## scheelite-type lead molybdate
MS2 results
C33: 97.2 GPa
C44: 25.7 GPa
C66: 39.5 GPa
experiment: C33 = 95.2 GPa (experiment of Gabrielyan 1975), C44 = 26.7 GPa (experiment of Coquin 1971), C66 = 33.7 GPa (experiment of Coquin 1971)

## alamosite (lead metasilicate)
revTPSS results
average volume per atom: 15.0 Å³ per atom
experiment: volume = 14.79 Å³/atom (diffraction)

## Rb₃Sb₂Br₉ (P3̄m1)
r2SCAN+D4 results
length of lattice vector a: 7.815 Å
c lattice constant: 9.671 Å
experiment: a = 7.939, c = 9.718 Å (diffraction)

## lead hexaferrite (PbFe₁₂O₁₉)
LAK results
spin moment per Fe atom: 3.92 μ_B
spin moment per O atom: 0.44 μ_B

## CsLu7S11 (Cmce)
rev-vdW-DF2 results
average volume per atom: 24.8 Å³ per atom
experiment: volume = 25.13 Å³/atom (293 K, diffraction)

## B2 YIr (Pm-3m)
r2SCAN results
ΔHf: -0.86 eV/atom
experiment: formation enthalpy = -132 kJ/mol (powder, direct synthesis calorimetry at 1473 K)

## hexagonal Pd₂Ge
r2SCAN results
cohesive energy E_coh: 4.54 eV/atom

## jeppeite (K2Ti6O13) (C2/m)
HSE06+D3 results
ΔHf: -3.08 eV/atom